crystal & space group & case & experiment & theory & remark & result \\
\hline
Fe$_{5}$Cr$_{3}$ & Cmmm & +2% biaxial strain in the (001) plane & - & mBEEF & doubtful & magnetic moment 0.73 Bohr magnetons per atom \\
RuMnBr$_{6}$ & C2/m & -0.8% biaxial strain in the (010) plane & - & r2SCAN+rVV10 & - & distance from Br to its farthest first-shell neighbor 2.773 Å; strain along the (010) plane normal 0.496 % \\
C12H4Cl4S4 & P21/c & at 2 GPa & - & r2SCAN+D3(BJ) & doubtful & directional harmonic mean hole mass ⟨1/m$_{h}$*⟩⁻¹ 4.569 m_0 \\
Ti$_{2}$CaKO$_{6}$ & P4/mmm & - & - & SevenNet-0 (machine-learned potential) & without LO-TO splitting & highest optical phonon frequency at Γ 732 1/cm \\
Sr$_{3}$As$_{2}$ & P$\bar{3}$m1 & - & - & HISS & - & calculated minimum direct energy gap 1.654 eV; directional harmonic mean hole mass ⟨1/m$_{h}$*⟩⁻¹ 0.353 m_0 \\
NiZn$_{2}$Ag$_{3}$Na$_{3}$O$_{6}$ & P31m & - & - & PBEsol & - & magnetic moment 0.18 Bohr magnetons per atom \\
C$_{5}$H$_{5}$NO$_{3}$ & Pnma & - & volume 10.29 Å³/atom (293 K, diffraction) & SevenNet-0+D3(BJ) (machine-learned potential) & - & average volume per atom 9.6 Å³ per atom \\
In2Si2O7 & Fd-3m & - & - & RS-DDH & - & calculated VBM–CBM gap 4.39 eV \\
21R-SiC & - & at 4 GPa & SiC (P3m1) at ambient pressure: volume 10.35 Å³/atom (diffraction) & PBEsol & - & average volume per atom 10.2 Å³ per atom \\
NiCo$_{2}$W & P4/mmm & - & - & LDA & doubtful: the average over energy may be far from the value at the Fermi level itself, and can even change the other way & density of states within about 0.2 eV of the Fermi energy 0.489 states/eV per atom \\
BiInK$_{2}$Cl$_{6}$ & R3 & - & - & mBJ & - & conduction-band effective mass 0.93 m_0 \\
In$_{4}$AuAgZr$_{2}$ & Amm2 & - & - & HSE06 & - & average volume per atom 20.9 Å³ per atom \\
Ni$_{8}$B$_{3}$C & P422 & - & - & PBEsol & - & average volume per atom 8.4 Å³ per atom \\
CrZr$_{4}$S$_{4}$ & I4/m & - & - & PBEsol & - & average volume per atom 18.5 Å³ per atom \\
GeO$_{2}$ & I4$_{1}$/amd & - & GeO2 (P42/mnm): volume 9.26 Å³/atom (diffraction) & rigid-ion Morse (force field) & - & average volume per atom 10.2 Å³ per atom \\
Mn$_{3}$Si & Fm$\bar{3}$m & - & - & MVS & - & magnetic moment 1.76 Bohr magnetons per atom \\
TiBaAs$_{2}$ & Cmcm & - & - & r²SCAN & - & E$_{form}$ -1.15 eV atom⁻¹ \\
Al$_{4}$Fe$_{3}$Mn & P4/mmm & - & - & LDA & - & average volume per atom 11.4 Å³ per atom \\
C$_{2}$Cl$_{4}$N$_{3}$P & Cmcm & - & - & LDA & - & calculated minimum direct energy gap 3.424 eV \\
SnFe$_{3}$ & P6$_{3}$/mmc & +0.5% biaxial strain in the (10-10) plane & unstrained SnFe3 (P63/mmc): saturation moment per atom 1.7 μB (single crystal, 2 K, SQUID magnetometry) & HSE06 & doubtful: the cells may differ in a second way, such as a distortion that only some of them made, so their differences needn't come from the stated change & magnetic moment 2.16 Bohr magnetons per atom \\
Cs$_{2}$SeS$_{2}$ & Cmc2$_{1}$ & -2% uniaxial strain along [001] & - & r²SCAN & - & conduction-band effective mass 0.61 m_0 \\
ZnHgCsSe$_{2}$ & Cmme & - & - & PBEsol & without LO-TO splitting & highest optical phonon frequency at Γ 213 1/cm \\
AlIr$_{2}$Sc & Fm$\bar{3}$m & on the lattice of ScIr2Cd & - & PET-MAD-S 1.6 (machine-learned potential) & - & aggregate compressional wave velocity V$_{P}$ 4.641 km/s; aggregate shear-wave velocity V$_{S}$ 2.670 km/s; Debye temperature Θ$_{D}$ from the average sound velocity 346.6 K \\
GaZnMg & P6$_{3}$/mmc & - & - & HSEsol & - & calculated VBM–CBM gap 0.00 eV \\
Cd$_{2}$PbS$_{3}$ & P3m1 & - & - & DD-PBE0 & - & calculated VBM–CBM gap 2.29 eV \\
Al$_{2}$Pt$_{2}$La & P4/nmm & - & - & PBEsol & - & E$_{form}$ -1.08 eV atom⁻¹ \\
MnLiAs & P4/nmm & - & ordered moment 3.72 μB (tetragonal, antiferromagnetic, for Mn, 1.6 K, neutron powder diffraction) & PBEsol & - & largest local magnetic moment (spin contribution) 3.434 μB \\
FeNiB2 & Amm2 & - & - & PBEsol & - & magnetic moment 0.24 Bohr magnetons per atom \\
K5AuAs2 & R-3m & - & - & HSE06 & - & calculated VBM–CBM gap 1.38 eV \\
Ag$_{2}$AuPt & R$\bar{3}$m & +1.2% uniaxial strain along [0001] & - & PET-MAD-S 1.6 (machine-learned potential) & - & average volume per atom 16.9 Å³ per atom \\
GaB$_{2}$NAs$_{2}$ & P3m1 & - & - & r²SCAN & - & lattice parameter a 3.326 Å; length of lattice vector c 8.198 Å; ρ 5.395 g/cm3; ⟨d$_{NN}$⟩ 1.885 Å \\
Ga$_{7}$NP$_{6}$ & I$\bar{4}$m2 & - & - & PBEsol & - & conduction-band effective mass 0.14 m_0 \\